Simulation summary

Q: What does PBEsol give for HfTaAl2 (P4/mmm, No. 123)?
A: The ΔE_f is -0.28 eV/atom.

Task: estimate the PBEsol result for Ti3MoRu2 (Cmmm).
Answer: ΔE_f -0.53 eV/atom

Q: What does r²SCAN give for TaVMoRh (F-43m)?
A: The calculated energy gap is 0.00 eV.

Q: What does PET-OMat-S (machine-learned potential) give for ZrRh2Ag (P4/mmm)?
A: The ΔE_f is -0.51 eV/atom.

Task: estimate the HSE06 result for Mg2Sr (Fd-3m).
Answer: average volume per atom 31.8 Å³/atom
Measurements on Mg2Sr (P63/mmc) find a volume of 31.40 Å³/atom (diffraction).

Q: What does PBEsol give for La2ZrScGe2 (Immm, No. 71) (remark: without LO-TO splitting)?
A: The highest optical phonon frequency at Γ is 239 1/cm.

Task: estimate the r²SCAN result for TiCuZnSn (Pmmm, No. 47).
Answer: ΔE_f -0.20 eV/atom

Q: What does HSE12 give for Hf3ScN (Cmcm, No. 63)?
A: The DOS within ~0.4 eV of E_F is 0.458 states/eV per atom.

Task: estimate the evGW0@PBEsol result for TlInCd2F4Cl2 (I4mm, No. 107).
Answer: calculated E_g^dir 4.497 eV

Task: estimate the HSE06+D3(BJ) result for Hg3Ga3S3Te2Se (P31m, No. 157).
Answer: calculated energy gap 0.00 eV

Task: estimate the PET-OMAD-S (machine-learned potential) result for ScIn3GaN5 (R3m, No. 160).
Answer: ΔE_f -0.43 eV/atom

Task: estimate the MACE-MPA-0 (machine-learned potential) result for GePtO4 (P2/m, No. 10) (remark: doubtful).
Answer: Voigt–Reuss–Hill shear modulus 77.87 GPa, Hill-averaged Young's modulus 203.8 GPa, polycrystalline Poisson's ratio ν (Hill average) 0.308, polycrystalline longitudinal sound velocity 5.717 km/s, aggregate shear-wave velocity V_S 3.009 km/s and Θ_D (elastic) 454.9 K